Q: What does DFT (PBEsol) give for rock-salt yttrium mononitride (under biaxial strain of -1.5% in the (111) plane)?
A: The atomic volume is 14 A^3/atom.
As measured, unstrained YN (Fm-3m) has a volume of 14.50 Å³/atom (diffraction).

Task: estimate the r2SCAN meta-GGA result for orthorhombic NiGe (Pnma) (-1% biaxial strain in the (001) plane).
Answer: atomic volume 13 A^3/atom
Measurements on unstrained NiGe (Pnma) find a volume of 13.40 Å³/atom (diffraction).

Q: What does GFN1-xTB (tight binding) give for CdPb5Se6 (P-3m1) (pressure: 2 GPa)?
A: The atomic volume is 25 A^3/atom.

Q: What does WC give for PbZrO3 (lead zirconium oxide) (R3c)?
A: The atomic volume is 14 A^3/atom.
When PbZrO3 (Pbam) is measured, the volume is 14.25 Å³/atom (300 K, diffraction).